First-principles data

Formula; Space group; System; Functional; Remark; Result; experiment
CoFe; Amm2; -; revPBE; -; "DOS within ~0.2 eV of E_F 0.835 states/eV per atom; spin polarization near the Fermi level -59.58 %; maximum local spin moment 2.691 μ_B"; CoFe (ordered CsCl type, Pm-3m): ordered moment 3.05 μB (for Fe, approximate)
M'-YTaO4; -; -; DFT-PBEsol; -; calculated E_g^dir 4.321 eV; YTaO4 (C2/c): band gap 5.0 eV (transmittance)
chalcopyrite CuInSe2; I-42d; +0.8% [110] uniaxial strain; DFT-PBEsol; -; calculated band-gap energy 0.00 eV; unstrained CuInSe2 (chalcopyrite, I-42d): band gap 1.04 eV (single crystal, 300 K, spectroscopic ellipsometry)
antiperovskite La3AlC; -; -; DFT-PBEsol; -; "DOS within ~0.2 eV of E_F 0.795 states/eV per atom; isotropic shear modulus μ (Hill approximation) 36.27 GPa; modulus of elasticity (Hill average) 90.59 GPa; elastic constant C11 109.2 GPa; elastic constant C12 35.55 GPa; elastic constant C44 35.89 GPa"; -
CaB6; Pm-3m; +2.4% equibiaxial strain in (110); hybrid DFT (HSE06); doubtful: it includes the strain energy of another functional's geometry; strain-induced change in total energy 11.36 meV/atom; -
Bi3Se2S; P-3m1; -; PET-MAD-S 1.6 (machine-learned potential); -; E_form -0.13 eV/atom; -
CuBO2; P21/c; -; DFT (r2SCAN); -; "density 3.959 g/cm³; nearest-neighbor distance averaged over all atoms 1.489 angstrom; a 6.466 angstrom; lattice constant b 4.548 angstrom; lattice parameter c 6.258 angstrom; lattice angle β of the conventional cell 104.1 degrees"; -
PbSrHf2O6; P-6m2; -; DFT (r2SCAN); -; "density 8.082 g/cm³; nearest-neighbor distance averaged over all atoms 2.227 angstrom; a 5.687 angstrom; lattice parameter c 5.485 angstrom; mean Hf-site bond distance (CN = 6) 2.074 angstrom"; -
Hf3TiO8; Amm2; on the lattice of Hf3ZrO8; DFT-PBEsol; doubtful; harmonic mean of the directional hole effective masses 1.533 m₀; -
P2Pd; I4/mmm; -; vdW-DF-C09; without LO-TO splitting; highest-frequency Γ mode without LO–TO splitting 239 cm-1; -
CO2; P6322; -; DFT-PBE; -; "lowest zone-centre optic mode frequency (negative when imaginary) -292.1 cm-1; average electronic part of the relative permittivity 3.076; long-wavelength refractive index n_∞ averaged over polarisation directions 1.754; optical anisotropy Δn (n_e − n_o) 0.065"; CO2 (cubic): refractive index 1.4 (at 589 nm, solid CO2)
GeHfO4; P21/m; -; SevenNet-0 (machine-learned potential); -; V/N 18.2 Å³ per atom; GeHfO4 (I41/a): volume 10.34 Å³/atom (diffraction)
GaAl2Sb3; P3m1; +2.4% [0001] uniaxial strain; PET-OMAD-S (machine-learned potential); -; lowest zone-centre optic mode frequency (negative when imaginary) 44.41 cm-1; -
Pd6GeBi; R-3m; (0001) plane strained biaxially by +3%, remaining dimensions unchanged; DFT (r2SCAN); -; "nearest-neighbor distance averaged over all atoms 2.641 angstrom; min. Bi–1NN distance 2.944 angstrom; longest Bi–X distance (X = first-shell neighbor) 3.175 angstrom"; -
TiWAs2; Imm2; -; HSEsol; -; calculated band-gap energy 0.00 eV; -
RuNiGeSi; Pm; -2% equibiaxial strain in (001); DFT-PBE; -; "strain-induced change in total energy 10.85 meV/atom; direction-averaged in-plane stress σ_ip (positive for tension) -6.352 GPa"; -
Ca2TiNbSe6; P-3m1; -; DFT-PBE; -; E_form -1.15 eV/atom; -
InAlP2; P-4m2; -; DFT-PBEsol; -; "a 4.008 angstrom; lattice parameter c 5.665 angstrom; density 3.718 g/cm³; nearest-neighbor distance averaged over all atoms 2.420 angstrom; min. Al–1NN distance 2.385 angstrom; longest Al–X distance (X = first-shell neighbor) 2.385 angstrom"; -
Na2Mn2AsP; P4mm; -; DFT-PBEsol; not the ground state; E_form -0.37 eV/atom; -
Sn2InTaO6; P4/mmm; -; SevenNet-l3i5 (machine-learned potential); -; V/N 14.1 Å³ per atom; -
Sr2TiMnO6; P4/mmm; -; DFT-PBE; not the ground state; net magnetic moment μ 0.30 μ_B/atom; -
half-Heusler NiFeSb; -; -; DFT-PBEsol; not the ground state; incompressibility 129 GPa; -
TaPt4S10; C2/m; -2% biaxial strain in the (100) plane; PBE+D3(BJ); -; "a 21.26 angstrom; lattice constant b 3.469 angstrom; lattice parameter c 7.764 angstrom; density 7.961 g/cm³; nearest-neighbor distance averaged over all atoms 2.392 angstrom; min. S–1NN distance 2.372 angstrom"; -
Sn2PtS4Se2; -; 2D form, in-plane ε_xx = ε_yy = +0.8%; DFT (r2SCAN); -; calculated E_g^dir 2.009 eV; -